DFT results

At the r2SCAN+rVV10 level, Zr3Pb4TeO13 (R3m) shows a volume of 14.6 Å³/atom.
At the r2SCAN+rVV10 level, AlNaTe2 (I-42d) shows a volume of 33.0 Å³/atom.
According to DFT-r2SCAN, TlHf2C MAX phase (spin polarisation off) has a volume of 17.8 Å³/atom.
According to r2SCAN+rVV10, Ga2Ca2Se5 (P-3m1) has a volume of 25.8 Å³/atom.
According to r2SCAN+rVV10, ZrTe5 (Cmcm) has a volume of 33.9 Å³/atom.
At the r2SCAN+rVV10 level, LaLuO3 (Pnma) shows a volume of 14.5 Å³/atom.
According to DFT-r2SCAN, GaTa3 (Cmcm) has a volume of 17.4 Å³/atom.
At the DFT-HSE06 level, GaInZnO4 (R3m) shows a volume of 11.7 Å³/atom.
According to r2SCAN+rVV10, MgCaSrP2 (Cmc21) has a volume of 24.6 Å³/atom.
At the DFT-r2SCAN level, AgCuCa2 (Amm2) shows a volume of 25.3 Å³/atom.
According to HSE06+D3, TiSeCl (P21/m) has a volume of 21.7 Å³/atom.
According to DFT-r2SCAN, TcSn11Sr4O16 (Pm) has a volume of 18.5 Å³/atom.
According to r2SCAN+rVV10, Zr2Sr3O7 (I4/mmm) has a volume of 14.8 Å³/atom.
According to DFT-r2SCAN, Sc4O (P2/m) has a volume of 19.2 Å³/atom.
According to r2SCAN+rVV10, Sn4Sr3Sb (Cmc21) has a volume of 31.1 Å³/atom.
According to r2SCAN+U, quadruple perovskite Cr4Cu3LaO12 has a volume of 9.8 Å³/atom.
At the DFT-r2SCAN level, InCu16Ni47 (I4/mmm) shows a volume of 10.8 Å³/atom.
At the DFT-r2SCAN level, TlAu4Sc5 (P4/mmm) shows a volume of 20.1 Å³/atom.
According to DFT-HSE06, CdBeSi2P4 (C2) (spin polarisation off) has a volume of 18.8 Å³/atom.
According to DFT-r2SCAN, Cu3AsS4 (P-43m) has a volume of 18.2 Å³/atom. Experiment gives Cu3AsS4 (Pmn21) a volume of 18.37 Å³/atom (diffraction).
At the DFT-r2SCAN level, AuHf3N (Cmcm) shows a volume of 16.8 Å³/atom.
At the DFT-r2SCAN level, Y3GeO7 (C2221) shows a volume of 12.6 Å³/atom.
At the DFT-r2SCAN level, Sn3Ba2O8 (C2/m) shows a volume of 16.2 Å³/atom.
At the DFT-r2SCAN level, InNb4Ti (Amm2) shows a volume of 18.3 Å³/atom.
According to HSEsol, WBiSbO6 (C2) has a volume of 13.6 Å³/atom.
According to DFT-r2SCAN, fcc NbH2 has a volume of 7.8 Å³/atom. Experimentally, it has a volume of 7.92 Å³/atom (diffraction).
At the r2SCAN+rVV10 level, HfK4Te4 (P42/nmc) shows a volume of 41.1 Å³/atom.
According to DFT-r2SCAN, Ti3V3C (Fd-3m) has a volume of 13.7 Å³/atom.
At the DFT-r2SCAN level, MgTa2N3 (P63/mcm) shows a volume of 10.2 Å³/atom.
According to DFT-PBEsol, WB4 (P63/mmc) has a volume of 8.2 Å³/atom.
At the DFT-HSE06 level, Zn7MgSe8 (F-43m) shows a volume of 23.6 Å³/atom.
At the r2SCAN+rVV10 level, RbSnS4 (P21/c) shows a volume of 27.9 Å³/atom.